At the r²SCAN+rVV10 level, CaPtO3 (Cmcm) shows a mean atomic volume of 11.3 Å³ per atom. In the lab, it shows a volume of 11.40 Å³/atom (diffraction).
At the r²SCAN+rVV10 level, BaCu2O4 (C2/m) shows a mean atomic volume of 15.4 Å³ per atom.
According to r2SCAN, orthorhombic Au1 Ca2 Ni1 (Amm2, No. 38) has a mean atomic volume of 23.5 Å³ per atom.
At the r2SCAN level, monoclinic Cu1 Ga1 O6 Sc2 Zn1 (C2/m, No. 12) shows a mean atomic volume of 11.8 Å³ per atom.